NiPt4Fe4 (I4/mmm, #139) | EAM (force field) | stiffness matrix element C44: 84.39 GPa | ν (Hill average): 0.384 | longitudinal acoustic velocity (polycrystalline average): 4.145 km s⁻¹ | transverse wave speed c_T in a polycrystalline solid: 1.796 km s⁻¹ | elastic-constant Debye temperature T_D: 260.4 K
Ni5Co4Fe4 (I4/m, #87) | PET-OMat-S (machine-learned potential) | stiffness matrix element C44: 117.6 GPa | ν (Hill average): 0.314 | longitudinal acoustic velocity (polycrystalline average): 5.769 km s⁻¹ | transverse wave speed c_T in a polycrystalline solid: 3.005 km s⁻¹ | elastic-constant Debye temperature T_D: 448.7 K
Ir4CaSi2 (P42/mnm, #136) | PET-OMat-S (machine-learned potential) | stiffness matrix element C44: 69.40 GPa | ν (Hill average): 0.332 | longitudinal acoustic velocity (polycrystalline average): 4.767 km s⁻¹ | transverse wave speed c_T in a polycrystalline solid: 2.391 km s⁻¹ | elastic-constant Debye temperature T_D: 316.8 K
GaY2Te (R-3m, #166) | PET-OMAD-S (machine-learned potential) | stiffness matrix element C44: 55.92 GPa | ν (Hill average): 0.296 | longitudinal acoustic velocity (polycrystalline average): 4.151 km s⁻¹ | transverse wave speed c_T in a polycrystalline solid: 2.234 km s⁻¹ | elastic-constant Debye temperature T_D: 249.3 K
Zr4RuRh (P4/mmm) | PET-OMAD-S (machine-learned potential) | stiffness matrix element C44: 59.70 GPa | ν (Hill average): 0.310 | longitudinal acoustic velocity (polycrystalline average): 4.946 km s⁻¹ | transverse wave speed c_T in a polycrystalline solid: 2.597 km s⁻¹ | elastic-constant Debye temperature T_D: 327.0 K
Pt8Si (I4/mmm) | PET-MAD-S 1.6 (machine-learned potential) | stiffness matrix element C44: 50.91 GPa | highest Gamma-point phonon wavenumber of the calculated cell: 185.7 cm⁻¹ | ν (Hill average): 0.449 | longitudinal acoustic velocity (polycrystalline average): 3.602 km s⁻¹ | transverse wave speed c_T in a polycrystalline solid: 1.099 km s⁻¹ | elastic-constant Debye temperature T_D: 151.1 K
Al2Fe6B (P-62m, #189) | MACE-MPA-0 (machine-learned potential) | stiffness matrix element C44: 96.55 GPa | ν (Hill average): 0.317 | longitudinal acoustic velocity (polycrystalline average): 6.146 km s⁻¹ | transverse wave speed c_T in a polycrystalline solid: 3.182 km s⁻¹ | elastic-constant Debye temperature T_D: 470.9 K
Sn2BaGe2 (I4/mmm, #139) | PET-OMat-S (machine-learned potential) | stiffness matrix element C44: 4.65 GPa | ν (Hill average): 0.436 | longitudinal acoustic velocity (polycrystalline average): 3.062 km s⁻¹ | transverse wave speed c_T in a polycrystalline solid: 1.034 km s⁻¹ | elastic-constant Debye temperature T_D: 113.3 K
CdSr2Ge2OS6 (P-421m, #113) | SevenNet-0 (machine-learned potential) | stiffness matrix element C44: 11.45 GPa | highest Gamma-point phonon wavenumber of the calculated cell: 605.2 cm⁻¹ | ν (Hill average): 0.329 | longitudinal acoustic velocity (polycrystalline average): 3.989 km s⁻¹ | transverse wave speed c_T in a polycrystalline solid: 2.012 km s⁻¹ | elastic-constant Debye temperature T_D: 229.8 K
TiTe4 (P4/mcc) | MACE-MPA-0 (machine-learned potential) | stiffness matrix element C44: 17.30 GPa | ν (Hill average): 0.223 | longitudinal acoustic velocity (polycrystalline average): 3.186 km s⁻¹ | transverse wave speed c_T in a polycrystalline solid: 1.903 km s⁻¹ | elastic-constant Debye temperature T_D: 202.2 K
NiAs-type NiTe (P63/mmc) | MACE-MPA-0 (machine-learned potential) | stiffness matrix element C44: 34.80 GPa | ν (Hill average): 0.331 | longitudinal acoustic velocity (polycrystalline average): 4.120 km s⁻¹ | transverse wave speed c_T in a polycrystalline solid: 2.069 km s⁻¹ | elastic-constant Debye temperature T_D: 260.1 K
Co6TaSi6 (P6/mmm, #191) | PET-OMat-S (machine-learned potential) | stiffness matrix element C44: 119.5 GPa | ν (Hill average): 0.243 | longitudinal acoustic velocity (polycrystalline average): 7.122 km s⁻¹ | transverse wave speed c_T in a polycrystalline solid: 4.148 km s⁻¹ | elastic-constant Debye temperature T_D: 601.6 K
AlAu2La2 (P4/mbm, #127) | SevenNet-l3i5 (machine-learned potential) (remark: doubtful: it relaxed to a cell whose proportions differ from the given one's by over 8%) | stiffness matrix element C44: 17.40 GPa | ν (Hill average): 0.437 | longitudinal acoustic velocity (polycrystalline average): 2.790 km s⁻¹ | transverse wave speed c_T in a polycrystalline solid: 0.931 km s⁻¹ | elastic-constant Debye temperature T_D: 106.6 K
Ca3Ag3PSb2 (P-62m) | PET-OMat-S (machine-learned potential) | stiffness matrix element C44: 30.72 GPa | ν (Hill average): 0.243 | longitudinal acoustic velocity (polycrystalline average): 4.094 km s⁻¹ | transverse wave speed c_T in a polycrystalline solid: 2.386 km s⁻¹ | elastic-constant Debye temperature T_D: 273.9 K
La2AsBi (R-3m) | PET-OMat-S (machine-learned potential) | stiffness matrix element C44: 43.53 GPa | ν (Hill average): 0.273 | longitudinal acoustic velocity (polycrystalline average): 3.604 km s⁻¹ | transverse wave speed c_T in a polycrystalline solid: 2.013 km s⁻¹ | elastic-constant Debye temperature T_D: 207.7 K
Pt3RhLa2Si4 (P-4m2, #115) | HSE | stiffness matrix element C44: 91.61 GPa | ν (Hill average): 0.296
Ti5CN4 (I4/mmm, #139) | PET-MAD-S 1.6 (machine-learned potential) | stiffness matrix element C44: 133.1 GPa | ν (Hill average): 0.234 | longitudinal acoustic velocity (polycrystalline average): 9.390 km s⁻¹ | transverse wave speed c_T in a polycrystalline solid: 5.535 km s⁻¹ | elastic-constant Debye temperature T_D: 856.6 K; vs measured: Ti5CN4 (alloy, Fm-3m): Poisson's ratio = 0.212 (298 K, sound velocity)
Cu6Ba2P3 (P-62m, #189) | SevenNet-0 (machine-learned potential) | stiffness matrix element C44: 18.10 GPa | ν (Hill average): 0.327
AlGa4Rh (I4/mcm, #140) | PET-OMat-S (machine-learned potential) | stiffness matrix element C44: 28.25 GPa | highest Gamma-point phonon wavenumber of the calculated cell: 398.0 cm⁻¹ | ν (Hill average): 0.280 | longitudinal acoustic velocity (polycrystalline average): 4.755 km s⁻¹ | transverse wave speed c_T in a polycrystalline solid: 2.629 km s⁻¹ | elastic-constant Debye temperature T_D: 339.1 K
TiNi3Al4 (I4/mmm) | SevenNet-0 (machine-learned potential) | stiffness matrix element C44: 59.31 GPa | ν (Hill average): 0.374 | longitudinal acoustic velocity (polycrystalline average): 6.329 km s⁻¹ | transverse wave speed c_T in a polycrystalline solid: 2.842 km s⁻¹ | elastic-constant Debye temperature T_D: 404.3 K
Cu5Pt7 (P4mm, #99) | PET-OMat-S (machine-learned potential) | stiffness matrix element C44: 81.60 GPa | ν (Hill average): 0.363
Sn4GeTe5 (R-3m, #166) | PET-MAD-S 1.6 (machine-learned potential) | stiffness matrix element C44: 37.89 GPa | ν (Hill average): 0.254 | longitudinal acoustic velocity (polycrystalline average): 3.323 km s⁻¹ | transverse wave speed c_T in a polycrystalline solid: 1.909 km s⁻¹ | elastic-constant Debye temperature T_D: 200.2 K; vs measured: Sn0.8Ge0.2Te (alloy, NaCl type, Fm-3m): Debye temperature = 130 K (powder, effective value for Sn atoms, cubic phase, p-type, Mössbauer recoilless fraction)
MgK2GeSe4 (I-42m, #121) | MACE-MPA-0 (machine-learned potential) | stiffness matrix element C44: 1.56 GPa | ν (Hill average): 0.366 | longitudinal acoustic velocity (polycrystalline average): 2.758 km s⁻¹ | transverse wave speed c_T in a polycrystalline solid: 1.269 km s⁻¹ | elastic-constant Debye temperature T_D: 139.6 K
CuHf3 (P4/mmm, #123) | PET-OMat-S (machine-learned potential) | stiffness matrix element C44: 73.57 GPa | ν (Hill average): 0.291 | longitudinal acoustic velocity (polycrystalline average): 3.859 km s⁻¹ | transverse wave speed c_T in a polycrystalline solid: 2.094 km s⁻¹ | elastic-constant Debye temperature T_D: 258.3 K